First-principles data

We ran r²SCAN+D4 on silicon monoselenide in #36 and found that its ΔEf is 0.03 eV/atom.

Measurements on Ga0.2Al0.8Sb (alloy, F-43m) find a band gap of 1.49 eV (300 K, cast ingot, p-type 8.6e17 to 2.8e18 cm-3, optical). We ran HSE06 hybrid DFT on ordered Ga0.2Al0.8Sb in #160 and found that its calculated minimum direct band gap is 1.37 eV and its calculated E_gap with SO coupling is 1.14 eV.

We ran r2SCAN meta-GGA on TaGa2LiN4 in #7 and found that its max. k_t² is 3.3 %, its maximum longitudinal piezoelectric strain coefficient is 5.8 pC/N, its maximum longitudinal piezoelectric stress coefficient is 0.88 C/m2, its highest e31,f of a substrate-clamped film is 0.66 C/m2, its maximum longitudinal piezoelectric voltage coefficient is 52.7 mV m/N and its max. harvester FoM e31,f²/ε is 4.1 GPa.

When Li4Ag2Te3 in P-3m1 is calculated with r²SCAN+D4, the bulk modulus B0 is 36 GPa.

We ran Meep, on r²SCAN+U with the gap of HSE06 on BiCu2O4 in I41/a and found that its wire grid polarizer contrast ratio at 193 nm is 46.7 dB and its transmittance of the wire-grid polariser at a wavelength of 193 nm is 27 %.

When the (210) face of rutile niobium dioxide is calculated with r²SCAN+rVV10, the specific surface energy is 1.50 J m-2.

We ran Boltzmann equation in r²SCAN, with Na's mass set to 132.9 on AlNaTe2 in #2 (temperature: 300, mass of: Na, mass: 132.9) and found that its mean fractional linewidth ⟨Γ/ω⟩ at T = 300 K from the phonon BTE (r2SCAN, one element assigned a different mass) is 10.79 %.

We ran Boltzmann equation in r²SCAN on InAgGeTe4 in #82 (temperature: 300) and found that its average lattice thermal conductivity at 300 K (r2SCAN) is 1.82 W/mK, its worst-direction phonon thermal conductivity kph at 300 K (Boltzmann transport, r2SCAN) is 1.63 W/mK, its ratio of maximum to minimum directional lattice thermal conductivity at 300 K from the Boltzmann transport equation with the r2SCAN functional is 1.37, its ⟨Γ/ω⟩ (phonon BTE, r2SCAN, 300 K) is 1.89 % and its Wigner coherence term as a fraction of the total lattice thermal conductivity at 300 K (r2SCAN, Boltzmann transport) is 2.45 %.

When Pt2ZnS3 in #119 is calculated with HSE06 hybrid DFT, the cell volume per atom is 19.1 Å^3/atom.

Measurements on SiO2 (P42/mnm) find a highest zone-centre phonon of 966.2 cm⁻¹ (Raman). We ran r²SCAN, harmonic on silica in #155 (element: O) and found that its minimum optical phonon frequency at q = 0 (r2SCAN, imaginary given as negative) is 46 cm-1, its r2SCAN frequency of the highest-lying Γ phonon before the LO-TO correction is 1164 cm-1, its lowest r2SCAN phonon frequency at zone-boundary points q = G/2 (negative if imaginary) is 20 cm-1, its phonon ω_min (r2SCAN, negative if imaginary, else 0) is 0 cm-1, its highest frequency in the r²SCAN phonon dispersion is 1247 cm-1 and its mean vibrational frequency from the r²SCAN functional is 569 cm-1.

When VZrPbAgO6 in #160 is calculated with r2SCAN meta-GGA, the ΔEf is -2.21 eV/atom.

When PbSnSe2 in P21/c (temperature: 600, bands: hse06, carriers: electrons, doping: 19) is calculated with phonons at Γ and the response to a field (r²SCAN+rVV10), the static dielectric constant εs (AMSET input) is 38.3 and the effective polar phonon energy is 18 meV.

We ran r2SCAN meta-GGA on the (102) surface of LuCuZnAs2 in Pnma and found that its work function Φ is 3.77 eV.

When GaLi3Ge2 in #63 is calculated with rev-vdW-DF2, the ΔEf is -0.28 eV/atom.

We ran HSE06 hybrid DFT on GeOsS in Pmn21 and found that its HSE06 Fermi surface complexity factor for electrons is 1.3, its smallest principal electron effective mass (HSE06) is 0.38 m₀, its largest principal electron effective mass (HSE06) is 1.32 m₀, its minimum vertical separation between the two lowest conduction bands near the CBM (HSE06) is 0.53 eV, its assured HSE06 conduction-band complexity factor is 1.3 and its assured conduction-band density of states effective mass at the HSE06 level is 0.82 m₀.

When Mg2Si5O12 in #13 is calculated with r2SCAN meta-GGA, the cell volume per atom is 11.3 Å^3/atom.